DFT results

At the HSE level, Ga5CoU [P4/mmm] shows a largest local magnetic moment (spin contribution) of 2.380 Bohr magnetons. At the HSE level, FePSe4 [C2/m] shows a largest local magnetic moment (spin contribution) of 1.396 Bohr magnetons. According to GGA-PBEsol, MnKRbF6 [F-43m] (↑↑↓↓ spin order) has a largest local magnetic moment (spin contribution) of 2.699 Bohr magnetons and an energy relative to the ferromagnetically initialized state of -0.774 meV per Mn atom. According to GGA-PBEsol, C4H24Cl2N8NiO8S4 [P-1] has a largest local magnetic moment (spin contribution) of 1.536 Bohr magnetons. According to HSE, Mo2InGaO8 [Imm2] (at 7.5 GPa) has a largest local magnetic moment (spin contribution) of 1.049 Bohr magnetons. According to HSE, MnGeO4 [C2/m] has a largest local magnetic moment (spin contribution) of 2.829 Bohr magnetons. According to TM, Ga5PtU [P4/mmm] (remark: not the ground state; doubtful) has a largest local magnetic moment (spin contribution) of 1.389 Bohr magnetons. In the lab, Ga5PtU (P4/mmm) shows an ordered moment of 0.25 μB (for U). According to r²SCAN, V2MgO5 [Cmcm] (pressure: 3 GPa) has a largest local magnetic moment (spin contribution) of 1.020 Bohr magnetons. At the r2SCANh level, MnGeCl4 [C2/m] shows a largest local magnetic moment (spin contribution) of 4.604 Bohr magnetons. At the r2SCAN+rVV10 level, NiO [I4/mmm] (up-up-down spin configuration) shows a largest local magnetic moment (spin contribution) of 1.623 Bohr magnetons. Experimentally, NiO (rock salt, Fm-3m) has an ordered moment of 2 μB (for Ni). According to HSEsol, NbFeBa2O6 [Fm-3m] has a largest local magnetic moment (spin contribution) of 4.219 Bohr magnetons. According to LDA, rhodochrosite (MnCO3) (+1% axial strain in the [0001] direction) has a largest local magnetic moment (spin contribution) of 4.507 Bohr magnetons. In the lab, unstrained MnCO3 (calcite, R-3c) shows an ordered moment of 5 μB (for Mn). At the HSE level, FeBa2O5 [I4mm] (magnetic configuration: parallel) shows a largest local magnetic moment (spin contribution) of 2.482 Bohr magnetons. According to GGA-PBEsol, MnLi2TeO6 [R3] (up-up-down spin configuration) has a largest local magnetic moment (spin contribution) of 2.634 Bohr magnetons and an energy relative to the ferromagnetically initialized state of -0.076 meV per Mn atom. At the PBEsol+SOC level, PuNaCO5 [P63/mmc] shows a largest local magnetic moment (spin contribution) of 2.973 Bohr magnetons and a magnitude of the largest atomic orbital magnetic moment of 2.136 Bohr magnetons. At the vdW-DF-cx level, CaIrO3-type MnGeO3 (remark: not the ground state) shows a largest local magnetic moment (spin contribution) of 4.512 Bohr magnetons. When MnGeO3 (orthorhombic, Pbca) is measured, the ordered moment is 4.27 μB (for Mn, 1.1 K, Mn II site). At the HSE level, Sr2CoZnO2S2 [P3m1] (on the lattice of Sr2CoZnO2Se2) shows a largest local magnetic moment (spin contribution) of 2.614 Bohr magnetons. At the HSEsol level, MnSr2O3 [C2/c] ((001) in-plane biaxial strain of +2%) (remark: not the ground state) shows a largest local magnetic moment (spin contribution) of 4.374 Bohr magnetons. At the HSE level, NiCdRbCsF6 [F-43m] (antiferromagnetic order between adjacent (111) planes) shows a largest local magnetic moment (spin contribution) of 1.803 Bohr magnetons. According to GGA-PBEsol, CrFe5Al4 [P4/mmm] (+1.5% uniaxial strain along [001]) has a largest local magnetic moment (spin contribution) of 0.707 Bohr magnetons, a strain energy of 1.568 meV atom⁻¹ and a uniaxial stress (+ tensile, − compressive) of 2.978 GPa. According to WC, H4CrO2Cl2 [C2/m] (magnetic configuration: parallel) has a largest local magnetic moment (spin contribution) of 2.991 Bohr magnetons. At the revTPSS level, IrCs2Cl4IBr [I4mm] (remark: doubtful: the smearing may have much effect on the result) shows a largest local magnetic moment (spin contribution) of 0.616 Bohr magnetons. According to HSE, NpCl3 [P63/m] has a largest local magnetic moment (spin contribution) of 3.784 Bohr magnetons. According to MS2, CrCs4Te4 [I-42m] has a largest local magnetic moment (spin contribution) of 2.075 Bohr magnetons. According to GGA-PBEsol, CsLiFeS2 [Cmme] (spins up-up-down) has a largest local magnetic moment (spin contribution) of 2.969 Bohr magnetons, a N(E) within ~0.4 eV of EF of 0.538 states/eV per atom and a spin polarisation near the Fermi level of -14.15 %. At the HSE12s level, hematite (Fe2O3) (pressure: 10 GPa) (remark: doubtful: the result may owe much to the strain of another method's geometry) shows a largest local magnetic moment (spin contribution) of 1.020 Bohr magnetons. Experiment gives Fe2O3 (α, corundum, R-3c) at ambient pressure an ordered moment of 5 μB (for Fe). According to r2SCAN+SOC, GaCr [Fd-3m] has a largest local magnetic moment (spin contribution) of 3.413 Bohr magnetons and a magnitude of the largest atomic orbital magnetic moment of 0.010 Bohr magnetons. According to r²SCAN, β-O [R-3m] ((0001) in-plane biaxial strain of -1%) has a largest local magnetic moment (spin contribution) of 0.653 Bohr magnetons. According to r²SCAN, wolframite-type MoMnO4 (-2.25% biaxial strain parallel to (001), zero out-of-plane strain) has a largest local magnetic moment (spin contribution) of 4.309 Bohr magnetons, a strain energy of 11.07 meV atom⁻¹ and an average in-plane stress (tensile positive) of -7.193 GPa. According to GGA-PBEsol, CoZnMg2F8 [P-1] (+3.38% shear, axes [100] and [001]) has a largest local magnetic moment (spin contribution) of 2.540 Bohr magnetons, a strain energy of 3.007 meV atom⁻¹ and a tangential stress of 2.526 GPa. At the HSE level, AlFeSrSe4 [P4/nbm] shows a largest local magnetic moment (spin contribution) of 3.853 Bohr magnetons. According to r²SCAN, BaPrAlO4 [Cmcm] has a largest local magnetic moment (spin contribution) of 1.846 Bohr magnetons and an energy relative to the ordered I4mm structure of -0.518 meV atom⁻¹.